Task: estimate the MACE-MPA-0 (machine-learned potential) result for CrZrN<sub>2</sub> (space group P-3m1) (remark: not the ground state).
Answer: volume 10.8 Å³ per atom

Task: estimate the GFN1-xTB (tight binding) result for GaAl3As3Sb (space group Ima2).
Answer: volume 23.2 Å³ per atom

Task: estimate the DFT-LDA result for a sheet of Sb<sub>2</sub>OS<sub>2</sub> (ε<sub>yy</sub> = +4.8%, other strain components zero, y in-plane and ⊥ shortest lattice vector).
Answer: ionization potential 5.63 eV

Q: What does PBE+D3(BJ) give for ZrHf<sub>3</sub>S<sub>4</sub>Se<sub>4</sub> (space group P3m1)?
A: The mean electron mass is 0.50 electron masses.

Q: What does GGA-PBEsol give for purple plague (Al<sub>2</sub>Au) (space group Fm-3m) (uniaxially strained by +1% along [111], zero transverse strain)?
A: The density of states within about 0.2 eV of the Fermi level is 0.306 states/eV per atom, the mean Fermi velocity is 10.86 10⁵ m/s, the energy relative to the unstrained cell is 1.072 meV/atom and the uniaxial stress, positive in tension is 1.869 GPa.

Q: What does GGA-PBE give for a sheet of HfSn2STe4Se?
A: The density of states within about 0.2 eV of the Fermi level is 0.276 states/eV per atom.

Task: estimate the GGA-PBE result for NiCoW<sub>2</sub> (space group Pmmm) ((001) biaxial strain, ε = +1.5%).
Answer: longest distance from Co to its first shell of neighbours 2.710 Å and strain normal to the (001) plane -0.845 %

Task: estimate the r²SCAN result for CaLaFeTiO6 (space group F-43m).
Answer: net moment 0.50 μB per atom

Task: estimate the GGA-PBEsol result for InKClBr (space group P4mm) (keeping the TlInClBr lattice).
Answer: mean distance to the nearest neighbour 3.251 Å and mean distance from the K site to its 14 nearest neighbours 3.523 Å

Q: What does DFT-LDA give for Sn<sub>2</sub>Co<sub>3</sub>S<sub>2</sub> (space group R-3m) ((11-20) biaxial strain, ε = -3%)?
A: The volume is 14.2 Å³ per atom.
As measured, unstrained Sn2Co3S2 (R-3m) has a volume of 15.54 Å³/atom (diffraction).

Task: estimate the PET-OMat-S (machine-learned potential) result for Co<sub>2</sub>MoTiSi<sub>2</sub> (space group P2<sub>1</sub>/m).
Answer: lowest optical phonon at the zone centre (negative if imaginary) 141.6 cm⁻¹

Task: estimate the PBE+U result for Ba3HgCrO6 (space group C2/c).
Answer: energy of formation -2.39 eV per atom